First-principles data

Zn₃Cd₃S₅Se (P3m1) by HSE06@PBE => calculated minimum vertical band gap 2.226 eV
AlGa₄InAs₆ (P3m1) by GFN1-xTB (tight binding) => C44 19.18 GPa, Hill-averaged Poisson ratio 0.313, Vickers hardness H_V from an empirical formula 3.866 GPa, longitudinal sound speed in the polycrystalline material 4.315 km/s, transverse elastic wave velocity in the polycrystal 2.252 km/s, θ_D^el 260.6 K
TiNbSr₂O₆ (I4/m) by GGA-PBE => near-Fermi-level density of states (DOS, window half-width ≈ 0.2 eV) 0.213 states/eV per atom
ZnSe (F-43m), on the lattice of ZnS by GW (G0W0@PBE) => calculated energy gap 2.85 eV; vs experiment: unstrained ZnSe (phase not stated): band gap 2.7 eV (300 K, direct; zincblende and wurtzite not distinguished)
SbAs₇ (Pm), +1% biaxial strain in the (100) plane by PBE+D3(BJ) (remark: doubtful) => near-Fermi-level density of states (DOS, window half-width ≈ 0.2 eV) 0.099 states/eV per atom
CoCuAl3 (P3m1) by PET-OMat-S (machine-learned potential) => lowest zone-center optical phonon frequency (negative if imaginary) 168.0 cm⁻¹
Ti₃CN₂ (Immm), +2.4% biaxial strain in the (010) plane, other dimensions held by GGA-PBEsol => near-Fermi-level density of states (DOS, window half-width ≈ 0.2 eV) 0.374 states/eV per atom, energy difference ΔE with respect to the unstrained lattice 22.73 meV atom⁻¹, avg. in-plane stress (+ = tension) 15.15 GPa
PbSiGe2 (P-4m2), on the lattice of SnSiGe2 by PET-OMAD-S (machine-learned potential) => B_0 67 GPa
Ge₃Si₅ (Amm2) by HSEsol => calculated minimum vertical band gap 1.087 eV
PbFCl-type BaFCl by AM05 => Voigt–Reuss–Hill shear modulus 20.48 GPa, Hill-averaged Young's modulus 53.65 GPa, C11 78.83 GPa, C12 26.67 GPa, C13 36.52 GPa; vs experiment: C11 71.9 GPa (sound velocities), C12 28.2 GPa (sound velocities), C13 31.9 GPa (sound velocities)
CoO (R3m), -3% biaxial strain in the (0001) plane by rigid-ion Morse (force field) (remark: doubtful) => energy difference ΔE with respect to the unstrained lattice 15.41 meV atom⁻¹, avg. in-plane stress (+ = tension) -7.080 GPa
NaCl-type lanthanum monosulfide by GGA-PBE (remark: without LO-TO splitting) => highest optical phonon frequency at Γ 252 cm⁻¹
SiSn (Imm2) by r2SCAN meta-GGA => calculated energy gap 0.00 eV
AuMnSn (F-43m) by PET-OMat-S (machine-learned potential) => cell volume per atom 21.5 Å^3/atom
Ru2NiAl3 (Cmmm), +0.75% biaxial strain in the (001) plane by GGA-PBEsol => cell volume per atom 12.8 Å^3/atom
Ge₃Si₃N₈ (R3) by mBJ => calculated minimum vertical band gap 4.004 eV
Sr2ZnSn3O9 (P4/mmm), at 4.5 GPa by GGA-PBE => cell volume per atom 13.4 Å^3/atom
Ag2TaNbO6 (R3) by MACE-MPA-0 (machine-learned potential) (remark: without LO-TO splitting) => highest optical phonon frequency at Γ 868 cm⁻¹
Cu2NiSn (Amm2), +1% biaxial strain in the (001) plane by WC => near-Fermi-level density of states (DOS, window half-width ≈ 0.2 eV) 0.436 states/eV per atom
Sn2GeSiO8 (C2/m) by r2SCAN meta-GGA => effective mass of electrons 0.27 mₑ
Bi₂Te₃ (bismuth telluride) (R3̄m) by vdW-DF-C09 => calculated minimum vertical band gap 0.286 eV; vs experiment: smallest direct gap 0.18 eV
SbI3, sheet by HSE06@PBE => calculated energy gap 2.83 eV
Ru3Ni2Ge2Si3 (Cmmm) by PBE+D3(BJ) => cell volume per atom 12.4 Å^3/atom
Ga3In3As2Sb4 (Cm) by GGA-PBEsol => avg. NN distance at the In site (4 neighbors) 2.756 Å
TaBiCa₂O₆ (P4/mmm) by MACE-MPA-0 (machine-learned potential) => ΔH_f -2.33 eV atom⁻¹
Mn2Ni3Au3 (P-4m2) by GGA-PBE => total magnetic moment per atom 1.16 μB/atom
zinc-blende GaP (F-43m), -1% uniaxial strain along [110] by PBE+D3 (remark: doubtful) => effective mass of electrons 0.31 mₑ; vs experiment: unstrained GaP (F-43m): electron mass 0.34 m_e (300 K, optical)
W₂SeTe₃ (P3m1) by HSE06@PBE => calculated energy gap 1.04 eV
SnMg₂SiN₄ (I4̄), +2% biaxial strain in the (001) plane, other dimensions held by PBE+D3 => effective mass of electrons 0.25 mₑ
PtSnReS6 (P3m1) by rev-vdW-DF2 => mass density 6.466 g/cm^3, mean nearest-neighbour (NN) spacing 2.462 Å, a 3.545 Å, c 16.34 Å, avg. NN distance at the Re site (6 neighbors) 2.434 Å
Ca₆SiGeO₂ (Imm2) by MACE-MPA-0 (machine-learned potential) => ΔH_f -1.59 eV atom⁻¹
In2GaNAs2 (Imm2), +2.4% biaxial strain in the (010) plane by GGA-PBE => cell volume per atom 23.2 Å^3/atom